rock salt lanthanum antimonide [Fm-3m], ε_biax = +1% in the (001) plane / revPBE+D3(BJ)-ATM / strain-induced change in total energy 3.207 meV per atom / mean in-plane stress σ∥ (positive = tensile) 1.484 GPa
MoTe2, sheet / PBE / conduction band minimum below the vacuum level 3.5 eV
zirconium platinum selenide ZrPtSe4 [P2/m], under uniaxial strain of +3% in the [100] direction, other dimensions fixed / PBE+D3(BJ) / mean nearest-neighbor separation 2.586 angstrom / minimum distance from Zr to its nearest neighbors 2.674 angstrom / largest Zr–ligand distance in the first coordination shell 2.690 angstrom
gallium aluminum antimonide GaAl2Sb3 [I-4m2], ε_[001] = -0.5%, uniaxial / PBEsol / average volume per atom 29 Å3/atom
InSbSeTe2, sheet / HSE03 (remark: doubtful: the step to a band edge, which was taken from another method's bands, may not hold here) / theoretical band gap 1.0 eV
strontium manganese oxide SrMn2O4 [Pnma] / PBE+U / total magnetic moment per atom 1.1 μB per atom
half-Heusler lithium zinc nitride / r²SCAN0 / theoretical band gap 3.2 eV; vs experimental value: band gap = 1.91 eV (at an unstated temperature)
Sn2CSi [P3m1] / PBEsol / average volume per atom 21 Å3/atom
NbW2Mo3S6Se6 [P-62m], ε_[0001] = +3%, uniaxial / GFN1-xTB (tight binding) / average volume per atom 18 Å3/atom
ordered Sn0.25Ge0.625Si0.125 [P3m1], ε_[0001] = +2.25%, uniaxial / PET-OMat-S (machine-learned potential) / strain-induced change in total energy 4.373 meV per atom / applied uniaxial stress (σ > 0 for tension) 2.325 GPa
niobium tungsten molybdenum sulfide Nb2WMoS8 [Cm], ε_biax = -1.2% in the (100) plane / PBE+D3(BJ) (remark: doubtful) / density of states within about 0.4 eV of the Fermi energy 0.435 states/eV per atom
mercury beryllium telluride HgBe5Te6 [Cm] / r²SCAN / effective mass of electrons 0.36 m_0